When chalcopyrite BCuS$_2$ is calculated with DD-r2SCANH with spin-orbit coupling, the calculated band gap E$_g$ is 2.81 eV. When BCuS2 (I-42d) is measured, the optical gap is 3.61 eV (at an unstated temperature, by diffuse reflectance, on a powder). When a (01$\bar{1}$2) slab of trigonal Co$_7$Ge$_2$ (cobalt germanide) (space group P$\bar{3}$m1, #164) is calculated with DFT-r2SCAN, the electron work function is 4.55 eV. When orthorhombic Co$_3$AlSi$_5$ (cobalt aluminum silicide) (space group Imm2, #44) is calculated with DFT-r2SCAN, the shear modulus is 61 GPa and the elastic modulus (E) is 165 GPa. When monoclinic LiRh$_2$O$_4$ (lithium rhodium oxide) (space group P2$_1$/c, #14) is calculated with DFT-r2SCAN, the shear modulus is 66 GPa and the elastic modulus (E) is 174 GPa. When Cs2MgZn2Te4 (space group Ibam) is calculated with DFT-HSE06, the calculated band gap E$_g$ is 3.03 eV. When a (0001)-oriented trigonal As$_3$Ga$_3$Ge$_2$TeZn surface (space group P$\bar{3}$m1, #164) is calculated with DFT-r2SCAN, the electron work function is 6.04 eV. When Be6PbGe5P12 (space group C2) is calculated with DFT-r2SCAN, the calculated band gap E$_g$ is 0.74 eV. When Ag2BiCu4O8 (space group P2/c) is calculated with DFT-r2SCAN, the volume is 12.7 Å3/atom. We ran DFT-r2SCAN on trigonal Cd$_2$Ti$_4$N$_3$ (cadmium titanium nitride) (space group P$\bar{3}$m1, #164) and found that its calculated band gap E$_g$ is 0.00 eV. We ran DFT-r2SCAN on orthorhombic CsCa$_3$Nb$_4$O$_{13}$ (cesium calcium niobium oxide) (space group Pmc2$_1$, #26) and found that its net spin moment is 0.00 μ_B/atom. When cubic Cs$_9$SbTe$_3$ (space group Pm$\bar{3}$m, #221) is calculated with r2SCAN+rVV10, the shear modulus is 4 GPa and the elastic modulus (E) is 12 GPa. When rhombohedral B$_2$CTiV (space group R$\bar{3}$m, #166) is calculated with DFT-r2SCAN, the density is 5.07 g cm⁻³, the energy above the convex hull of competing phases is 39 meV/atom, the crystal binding energy relative to isolated atoms is 6.74 eV atom⁻¹ and the Fermi-level density of states is 0.34 per eV per atom.